[rSCAN] LiHg2InS4 (I-4, tetragonal): E_form = -0.67 eV/atom
[DFT (r2SCAN)] Zr2WSiGe (P2/m, monoclinic), (4+4) SL: E_form = -0.72 eV/atom
[PET-OMAD-S (machine-learned potential)] Nb2Mo2C3 (R-3m, rhombohedral), (2+2) SL: E_form = -0.23 eV/atom
[hybrid DFT (HSE06)] Ti2Cu3 (I4/mmm) (remark: doubtful): E_form = -0.06 eV/atom; vs lab value: formation enthalpy -46.8 kJ/mol (calorimetry)
[DFT-PBEsol] ZrTiS2 (Pmma, orthorhombic), (1+1) SL: E_form = -1.64 eV/atom
[RPA@r2SCAN] Ru2SiGe (Fm-3m, cubic), (1+1) SL: E_form = -0.38 eV/atom
[DFT-PBEsol] TiAu2 (I4/mmm): E_form = -0.48 eV/atom
[OFR2] Mo3Mg (Pm-3n, cubic) (remark: doubtful: it includes the strain energy of another functional's geometry): E_form = 0.27 eV/atom
[AM05] HfFeZn2Ag2 (P-4m2, tetragonal), (2+2) SL (remark: doubtful: it includes the strain energy of another functional's geometry): E_form = 0.12 eV/atom
[hybrid DFT (HSE06)] CsAuHgTeSe (Pmma, orthorhombic), (2+2) SL: E_form = -0.61 eV/atom
[r2SCAN+rVV10] GePoTe (P2_1/m, monoclinic) (remark: doubtful: it includes the strain energy of another functional's geometry): E_form = 0.08 eV/atom
[DFT-PBEsol] SrCuSi2 (Cmcm): E_form = -0.41 eV/atom